Task: estimate the PBE result for IrPt [C2/m].
Answer: cell length a 9.161 Å, cell length b 2.782 Å, c 4.799 Å, density 21.36 g/cm^3, mean nearest-neighbour distance 2.707 Å and conventional-cell β 99.97 deg

Experimentally, Au (P63/mmc) has a = 2.9, c = 4.88 Å (diffraction). Experimentally, Au (fc cubic, Fm-3m) has a density of 19.3 g/cm³ (293 K).
Task: estimate the PBEsol result for hcp Au [P6_3/mmc].
Answer: density 19.24 g/cm^3, mean nearest-neighbour distance 2.859 Å, cell length a 2.859 Å, c 4.802 Å and mean distance between the gold site and the 12 closest atoms 2.886 Å

Q: What does HSE06@PBE give for GaAl3N2P2 [Pm]?
A: The calculated electronic band gap is 1.47 eV.

Task: estimate the PBEsol result for WSiC2 [P6_3mc] (-1% biaxial strain in the (11-20) plane).
Answer: cell volume per atom 11.4 A^3/atom

Q: What does PBE give for K5Cl4I [P4/mmm] (remark: doubtful)?
A: The directional harmonic mean hole mass ⟨1/m_h*⟩⁻¹ is 0.858 mₑ.

Q: What does PBE0 give for ScIn3N4 [Pm-3m] (+1.2% uniaxial strain along [111]) (remark: doubtful: the step to a band edge, which was taken from another method's bands, may not hold here)?
A: The calculated direct gap E_g,dir is 2.143 eV.

When HfO2 (P21/c) is measured, the volume is 11.53 Å³/atom (diffraction).
Task: estimate the PET-OMat-S (machine-learned potential) result for HfO2 [Pbcn].
Answer: cell volume per atom 12.4 A^3/atom

Q: What does PBEsol give for PtNiTe2 [R3m]?
A: The cell length a is 3.868 Å, the c is 19.18 Å, the density is 10.20 g/cm^3, the mean nearest-neighbour distance is 2.529 Å, the minimum distance from Pt to its nearest neighbors is 2.576 Å and the d_max from Pt to its first coordination shell is 2.601 Å.

Task: estimate the PBE+D3(BJ) result for CuIn2 [I4/mmm] (remark: without LO-TO splitting).
Answer: highest phonon wavenumber at q = 0 (without LO–TO splitting) 130 cm⁻¹

Q: What does MACE-MPA-0+D3(BJ) (machine-learned potential) give for MgZnHf2O6 [R3]?
A: The lowest zone-center optical phonon frequency (negative if imaginary) is 114.8 cm⁻¹.

Q: What does PBE0@PBE give for Ba2HfZrO6 [P4/mmm] (at 3 GPa)?
A: The calculated electronic band gap is 5.92 eV.

Q: What does PBE give for HgCdC2O6 [R-3] (+4.5% biaxial strain in the (0001) plane, other dimensions held)?
A: The mean nearest-neighbour distance is 1.540 Å, the minimum distance from Hg to its nearest neighbors is 2.526 Å and the d_max from Hg to its first coordination shell is 2.526 Å.